{"compound": "orthorhombic F1 I13 Nb6", "space_group": "Cmc2₁, No. 36", "method": "hybrid DFT (HSE06)", "calculated band gap Eg [eV]": 0.9}
{"compound": "orthorhombic Al2 B2 Li1 Mo1 W1", "space_group": "Cmcm, No. 63", "system": "H at an interstitial site (Hᵢ)", "method": "DFT (r2SCAN)", "binding energy Eb of one inserted H atom [eV]": -0.10, "effective volume of one added hydrogen atom [Å3]": 5.9, "change in total magnetization of the cell upon insertion of one H atom [μB]": 0.00}
{"compound": "NaBiS2", "space_group": "P41212", "method": "DFT (r2SCAN)", "calculated band gap Eg [eV]": 1.5, "measured": "NaBiS2 (alloy, Fm-3m): band gap = 1.4 eV (nanostructure, optical absorption)"}
{"compound": "Sc₂AlC MAX phase", "method": "DFT (PBEsol)", "atomic volume [A^3/atom]": 17}
{"compound": "PbZrO4", "space_group": "P2/c", "method": "DFT (r2SCAN)", "heat of formation [eV per atom]": -2.3}
{"compound": "orthorhombic In1 Na1 Se1", "space_group": "Cmcm, No. 63", "method": "DFT (r2SCAN)", "bulk modulus [GPa]": 31}
{"compound": "rhombohedral Ba1 F6 Sn1", "space_group": "R-3, No. 148", "method": "r2SCAN+rVV10", "net magnetization [μB/atom]": 0.0}
{"compound": "tetragonal K1 Pt4 Si4", "space_group": "I422, No. 97", "method": "DFT (r2SCAN)", "volumetric mass density [g/cc]": 9.36, "energy above the convex hull of competing phases [meV per atom]": 200, "E_coh per atom [eV per atom]": 5.25, "DOS(EF) [per eV per atom]": 0.32, "measured": "K1 Pt4 Si4 (tetragonal, I4/mcm): density = 9.34 g/cm³ (directly measured, not X-ray density)"}
{"compound": "tetragonal Cd1 Mg3 Sc8 Se16", "space_group": "P-4m2, No. 115", "method": "r2SCAN+rVV10", "bulk modulus [GPa]": 65}
{"compound": "Na3Bi2SbSe6", "space_group": "C2/m", "method": "r2SCAN+rVV10", "atomic volume [A^3/atom]": 26}
{"compound": "hexagonal C1 K1 O2 Ti2", "space_group": "P6₃/mmc, No. 194", "method": "DFT (r2SCAN)", "heat of formation [eV per atom]": -2.1}
{"compound": "tetragonal As22 Sb1 Si24 Te1 V24(001)", "space_group": "P4mm, No. 99", "system": "slab: large", "method": "DFT (r2SCAN)", "r2SCAN-calculated hydrogen adsorption energy ΔE_H [eV]": -0.18, "r²SCAN adsorption energy of OH [eV]": 0.06, "r²SCAN adsorption energy difference ΔE_H − ΔE_OH [eV]": -0.24}
{"compound": "tetragonal Ni1 Si1 Y1", "space_group": "I4₁md, No. 109", "method": "DFT (PBEsol)", "bulk modulus [GPa]": 119}
{"compound": "orthorhombic Ag1 As1 O4 Sr1", "space_group": "Cmcm, No. 63", "method": "DFT (r2SCAN)", "heat of formation [eV per atom]": -1.8}
{"compound": "monoclinic Ba3 Be1 O5", "space_group": "P2₁, No. 4", "method": "DFT (PBEsol)", "volumetric mass density [g/cc]": 5.15, "energy above the convex hull of competing phases [meV per atom]": 56}
{"compound": "orthorhombic Na2 S3 Si1", "space_group": "Cmc2₁, No. 36", "method": "DFT (r2SCAN)", "shear modulus of elasticity [GPa]": 13, "modulus of elasticity in tension [GPa]": 34}
{"compound": "trigonal ordered Ge₀.₅Si₀.₅", "space_group": "P-3m1, No. 164", "method": "DFT (r2SCAN)", "volumetric mass density [g/cc]": 3.91, "energy above the convex hull of competing phases [meV per atom]": 27, "E_coh per atom [eV per atom]": 4.24}
{"compound": "rhombohedral Mo6 Se8 Th1", "space_group": "R-3, No. 148", "system": "neutral Se-site vacancy (V(Se))", "method": "DFT (r2SCAN)", "change in total cell magnetization due to one vacancy [μB]": 0.00}
{"compound": "tetragonal B2 Fe1 Hf2 Ir5", "space_group": "P4/mbm, No. 127", "method": "DFT (r2SCAN)", "net magnetization [μB/atom]": 0.4}
{"compound": "orthorhombic Fe2 O9 W2", "space_group": "Cmmm, No. 65", "method": "DFT (r2SCAN)", "site magnetic moment (max.) [μB]": 3.68, "volume magnetization μ0M [T]": 0.00, "magnitude of the spin polarization at the Fermi level [%]": 0.00, "E(lowest non-FM order) − E(FM) [meV per magnetic atom]": -170}
{"compound": "monoclinic Al2 As5 Cu1 Sn2", "space_group": "C2, No. 5", "system": "neutral Cu-site vacancy (V(Cu)), Cu-rich", "method": "DFT (r2SCAN)", "E_f [eV]": 1.0}
{"compound": "monoclinic Be1 P2", "space_group": "C2/c, No. 15", "method": "derived from HSE06, and from the study of doping limits (r2SCAN, against HSE06's band edges)", "Fermi energy range ΔEF between the two doping limits [eV]": 3.13}
{"compound": "orthorhombic Br1 Li5 Te2", "space_group": "Imm2, No. 44", "method": "DFT (r2SCAN)", "volumetric mass density [g/cc]": 3.14, "energy above the convex hull of competing phases [meV per atom]": 51, "E_coh per atom [eV per atom]": 3.00}
{"compound": "monoclinic Ca9 O12 Y2", "space_group": "C2/m, No. 12", "method": "hybrid DFT (HSE06)", "calculated band gap Eg [eV]": 4.7}
{"compound": "Y2Te3", "space_group": "Fddd", "method": "DFT (r2SCAN)", "volumetric mass density [g/cc]": 5.26, "energy above the convex hull of competing phases [meV per atom]": -97, "E_coh per atom [eV per atom]": 4.71}
{"compound": "monoclinic Ag1 Al1 Be1 Se3", "space_group": "P2₁, No. 4", "method": "hybrid DFT (HSE06)", "calculated minimum direct band gap [eV]": 3.14}
{"compound": "monoclinic Cu1 La8 Ni3 O16(110)", "space_group": "C2/m, No. 12", "system": "on: anion", "method": "r2SCAN+U", "H adsorption energy at an anion site [eV]": -0.89}
{"compound": "TiV2C2", "space_group": "R-3m", "method": "DFT (LDA)", "calculated band gap Eg [eV]": 0.0}
{"compound": "Zr7Ni4Pd21", "space_group": "P63/mmc", "method": "DFT (r2SCAN)", "heat of formation [eV per atom]": -0.7}
{"compound": "Ga4O5F2", "space_group": "C2/m", "method": "rev-vdW-DF2", "volumetric mass density [g/cc]": 5.48}
{"compound": "orthorhombic Ga1 In1 Pt1 Yb1(112)", "space_group": "Pnma, No. 62", "method": "DFT (r2SCAN)", "remark": "on (112), nearest to Pt", "r²SCAN barrier height Eb for dissociative chemisorption of gaseous H₂ [eV]": 0.04}
{"compound": "TlAg31O16N16S8", "space_group": "P1", "method": "r2SCANh", "calculated band gap Eg [eV]": 1.7}